DFT results

| crystal | symmetry | case | experiment | theory | calculated min. direct gap [eV] |
|---|---|---|---|---|---|
| Ag1 Au1 Cl2 | R3m | - | - | HSE06@PBE | 1.119 |
| Ge1 Si3 | R3m | - | - | HSE06@PBE | 1.792 |
| zinc-blende indium phosphide | F-43m | biaxially strained by +1% in the (001) plane | unstrained InP (zincblende, F-43m): band gap 1.42 eV (0 K) | GW (G0W0@LDA) | 1.158 |
| cubic barium zirconate | Pm-3m | - | smallest direct gap 4.86 eV (cubic perovskite, UV-visible transmittance) | MS2 | 3.698 |